As measured, Hg3Te2Cl2 (I213) has a smallest direct gap of 2.82 eV (295 K, absorption edge) and a band gap of 2.6 eV. According to HSE06 hybrid DFT, Hg3Te2Cl2 (I2_13) has a theoretical smallest direct gap of 2.87 eV and a theoretical E_gap with SO coupling of 2.72 eV.
At the r2SCAN meta-GGA level, Fe2Lu2Cl (P6_3/mmc) shows a density of 8.39 g/cm^3, an energy above the lowest-energy combination of other phases of 98 meV/atom, an atomisation energy per atom of 4.48 eV per atom and a N(EF) of 0.34 per eV per atom.
At the r2SCAN meta-GGA level, the (110) surface of ScTi2Co3 (P4/mmm) shows a surface energy σ of 2.15 J/m².
At the r2SCAN meta-GGA level, the (310) surface plane of Mg2Ge2As3P (C2) shows a surface energy σ of 0.77 J/m².
According to r2SCAN+DMFT at 600 K with a fixed double counting, Pd7Mn (Fm-3m) (double counting: fixed, kelvin: 600) has a smaller of the magnetic-ion shares of the valence and conduction band edge states in DMFT, taken as 0 when no gap exists or a wide band sets it of 0.00 %.
At the r2SCAN meta-GGA level, Ba3Zr2O7 (I4/mmm) shows a Debye-averaged speed of sound of 3.77 km s⁻¹, a maximum speed of sound in any direction of 6.54 km s⁻¹, a lowest elastic wave velocity along any direction of 3.01 km s⁻¹, a characteristic acoustic impedance of the polycrystalline material of 36.9 MRayl and a Cahill's glass limit of the phonon thermal conductivity at 300 K of 0.98 W/mK.
At the r2SCAN meta-GGA level, the (0001) surface plane of CuLiGe (P-6m2) shows a surface energy σ of 0.60 J/m².
In experiments on Cu2CsBr3 (Cmcm), the volume is 29.52 Å³/atom (diffraction). According to r2SCAN+rVV10, Cu2CsBr3 (Cmcm) has a V/N of 27.9 Å³ per atom.
At the r2SCAN+DMFT at 600 K with a fixed double counting, paramagnetic level, CoLa2Si (P2_1/m) (double counting: fixed, bands: r2scan, kelvin: 600) shows a gap in the paramagnetic DMFT spectral function of 0.0 eV, a DMFT mass enhancement 1/Z of 1.11, a DMFT electronic specific heat coefficient per formula unit of 11.1 mJ/(mol K²), a largest persistent on-site moment along one axis in the paramagnetic DMFT solution of 0.15 μ_B and a highest DMFT-calculated instantaneous local moment along the quantization axis of 1.40 μ_B.
At the r2SCAN+rVV10 level, AsTe3 (R-3m) shows a density of 6.66 g/cm^3, an energy above the lowest-energy combination of other phases of 97 meV/atom, an atomisation energy per atom of 2.53 eV per atom and a N(EF) of 0.52 per eV per atom.
According to r2SCAN meta-GGA, Ti2ZrS (Cmc2_1) has a formation energy from the elements of -0.82 eV per atom.
Measurements on TiN (Fm-3m) find a formation enthalpy of -80.5 kcal/mol (face-centred cubic). At the the RPA on formation and cohesion (on r2SCAN's orbitals) level, TiN (titanium nitride) (remark: from hcp Ti) shows a compound formation energy from RPA total energies of -1.765 eV per atom.
At the r2SCAN meta-GGA level, Mo6SrS8 (R-3) (remark: the magnetic order is undecided) shows a net magnetization of 0.12 μB/atom.
At the PBEsol+DMFT at 600 K with a fixed double counting level, FeNi3Al2 (P-3m1) (double counting: fixed, bands: pbesol, kelvin: 600) shows a smaller of the magnetic-ion shares of the valence and conduction band edge states in DMFT, taken as 0 when no gap exists or a wide band sets it of 0.00 % and a mean persistent Fe moment (DMFT) of 2.41 μ_B.
When AlN (P63mc) is measured, the density is 3.3 g/cm³ (wurtzite, 298 K) and the cohesive energy is 5.8 eV per atom (wurtzite). According to r2SCAN meta-GGA, wurtzite AlN (P63mc) has a density of 3.27 g/cm^3 and an atomisation energy per atom of 5.82 eV per atom.
At the r2SCAN meta-GGA level, ZrCuSn (Pnma) shows a B0 of 122 GPa.
According to r2SCAN+rVV10, the (102) surface plane of SnIn2Se (I-42d) has a surface energy σ of 0.54 J/m².
Experimentally, Ag3AsS4 (Pmn21) has a volume of 22.33 Å³/atom (diffraction). At the r2SCAN+rVV10 level, Ag3AsS4 (silver thioarsenate) (Pmn2_1) shows a V/N of 21.8 Å³ per atom.
At the r2SCAN meta-GGA level, Hf4TiC5 (R-3m) shows a formation energy from the elements of -1.04 eV per atom.
Measurements on BaO2 (I4/mmm) find a density of 5.43 g/cm³ (tetragonal). At the r2SCAN meta-GGA level, tetragonal barium peroxide shows a density of 5.55 g/cm^3.
At the r2SCAN meta-GGA level, the (10-11) surface plane of GaVTiN (P6_3mc) shows a surface energy σ of 1.90 J/m².
At the rev-vdW-DF2 level, GaAsSe3 (Cmc2_1) shows a density of 5.51 g/cm^3 and an energy above the lowest-energy combination of other phases of 59 meV/atom.
According to r2SCAN meta-GGA, MnSr2Si2O7 (P-42_1m) has a density of 3.88 g/cm^3, an energy above the lowest-energy combination of other phases of -9 meV/atom and an atomisation energy per atom of 6.06 eV per atom.
According to r2SCAN meta-GGA, the (110) surface of MgGeP2 (I-42d) has a valence band maximum below the vacuum level of 5.67 eV.
According to r2SCAN+rVV10, the (10-2) surface of AgSb2F12 (P-1) has a surface energy σ of 0.25 J/m².
According to PBEsol+DMFT at 600 K, VHfI6 (R3) (double counting: following, bands: pbesol, kelvin: 600) has a magnetic-ion contribution to the states at the poorer edge of that gap of 15 %.
According to r2SCAN meta-GGA, Sc5Co2 (C2/c) has a density of 4.14 g/cm^3, an energy above the lowest-energy combination of other phases of 38 meV/atom, an atomisation energy per atom of 4.36 eV per atom and a N(EF) of 1.12 per eV per atom.
At the r2SCAN meta-GGA level, Ti5Ge3 (P6_3/mcm) shows a shear modulus G of 89 GPa and a Young's modulus of 220 GPa.
In the lab, CsSb2S4 (P-1) shows an optical gap of 2.05 eV (at an unstated temperature). At the HSE06 hybrid DFT level, CsSb2S4 (P-1) shows a theoretical band-gap energy of 2.13 eV.
At the r2SCAN meta-GGA level, the (111) surface plane of La2BaO4 (Fd-3m) (remark: perhaps lowered by a distortion) shows a surface energy σ of 0.87 J/m².
At the r2SCAN meta-GGA level, D022-MgAl3 (I4/mmm) shows a net magnetization of 0.00 μB/atom.
According to r2SCAN meta-GGA, ordered MgSe0.5S0.5 (R3m) has a shear modulus G of 19 GPa and a Young's modulus of 52 GPa.